First-principles data

Calculations on Al3N2As (Cmc2_1, No. 36) (+1.5% biaxial strain in the (001) plane) with TM yield a volume of 13.6 Å³/atom. With PBEsol, we obtain for Ru5Rh3 (Im-3m, No. 229) a mean density of states in a window of roughly ±0.2 eV centred on E_F of 1.895 states/eV per atom, a near-E_F spin polarization of -5.33 % and a largest atomic spin magnetic moment of 0.495 Bohr magnetons. Calculations on ZrSPo (Pnma, No. 62) (+1% uniaxial strain along [100]) with rVV10 yield a volume of 29.0 Å³/atom. Calculations on Pb2MgZnS4 (Pmmm, No. 47) (on the lattice of Pb2MgZnSe4) with PBEsol yield a mean density of states in a window of roughly ±0.2 eV centred on E_F of 0.145 states/eV per atom. Calculations on Mg2Hg3SSe4 (R3m, No. 160) with PBEsol yield a volume of 27.2 Å³/atom. With PBEsol, we obtain for In4NP2As (Pmm2) a formation energy from the elements of -0.08 eV atom⁻¹. Calculations on C22H14N2O2S (C2/c, No. 15) (+1.6% biaxial strain in the (100) plane) with HSE06+D3(BJ) yield a calculated band-gap energy of 2.44 eV. Calculations on CoPt3 (P4/nmm, No. 129) with r2SCAN (remark: doubtful) yield an incompressibility of 253 GPa. Calculations on CsCl-type titanium monoaluminide with PBEsol yield a volumetric mass density of 3.953 g cm⁻³, an average distance from each atom to its closest neighbor of 2.733 angstrom, an a-axis length of 3.156 angstrom and a ⟨d_NN⟩ (Al site, 8-fold coordination) of 2.733 angstrom. Measurements on TiAl (P4/mmm) find a density of 3.8 g/cm³ (stoichiometric binary). Calculations on RhPt5Cu4 (P4/mmm, No. 123) with r2SCAN yield a formation energy from the elements of -0.13 eV atom⁻¹. With EAM (force field), we obtain for Ti2Pd3 (Cmcm) a volume of 16.3 Å³/atom. As measured, it has a volume of 15.33 Å³/atom (diffraction). Calculations on Ni2AgAl5 (P2, No. 3) with PBEsol+DMFT yield a largest lasting magnetic moment of any d shell in the paramagnetic regime of 0.037 Bohr magnetons, a maximum short-time (τ = 0) d-shell moment of 0.963 Bohr magnetons and an effective mass enhancement of 1.104. Calculations on Ti3MoCo4 (R-3m, No. 166) with EAM (force field) yield an incompressibility of 138 GPa. With LDA, we obtain for B2 CoFe (Pm-3m) (+1.5% biaxial strain in the (110) plane) a volume of 10.8 Å³/atom. As measured, unstrained CoFe (Pm-3m) has a volume of 11.66 Å³/atom (diffraction). With HSE06, we obtain for K2HfHF5 (Amm2, No. 38) (at 4 GPa) a calculated band-gap energy of 6.76 eV. With PBEsol, we obtain for MoCuO4 (Cmmm) (remark: doubtful; without LO-TO splitting) a highest optical phonon frequency at Γ of 731 cm⁻¹. Calculations on YSe (P63mc) with LDA yield a formation energy from the elements of -1.33 eV atom⁻¹. Calculations on BeNa2GeO4 (I-4) (on the lattice of BeAg2GeO4) with r2SCAN yield a c33 of 87.58 GPa, a c44 of 68.33 GPa, a ν_VRH of 0.255, a polycrystalline longitudinal sound velocity of 6.417 km/s, a v_t (polycrystal) of 3.678 km/s and an elastic Debye temperature θ_D of 534.8 K. Calculations on FeCoPtNi (Pmmm, No. 47) with PBEsol yield a formation energy from the elements of -0.13 eV atom⁻¹. With HSE06, we obtain for MgHg3S4 (R3m, No. 160) (+4.5% biaxial strain in the (11-20) plane) a calculated band-gap energy of 0.65 eV. With PBEsol, we obtain for DyPtSb (I-4m2, No. 119) (-1% uniaxial strain along [001]) a mean density of states in a window of roughly ±0.4 eV centred on E_F of 1.974 states/eV per atom, a largest atomic spin magnetic moment of 4.719 Bohr magnetons, a strain energy of 15.83 meV/atom and a σ (uniaxial, tension positive) of -0.894 GPa. Calculations on Ca2Ir3As4 (P4mm, No. 99) with MACE-MPA-0 (machine-learned potential) (remark: without LO-TO splitting) yield a highest optical phonon frequency at Γ of 225 cm⁻¹. Calculations on carbon bisulfide (CS2) (Pa-3, No. 205) with rev-vdW-DF2 yield a volume of 26.0 Å³/atom. With PBEsol, we obtain for PdSn3 (Pmmn, No. 59) a volume of 22.7 Å³/atom. Experimentally, PdSn3 (Cmce) has a volume of 22.60 Å³/atom (diffraction).